First-principles data

According to rigid-ion Morse (force field), α-PbO2-type SnO₂ in Pbcn, orthorhombic (ε_[001] = -2.4%, uniaxial) has a volume of 12 Å³ per atom. Experiment gives unstrained SnO2 (P42/mnm) a volume of 11.91 Å³/atom (diffraction).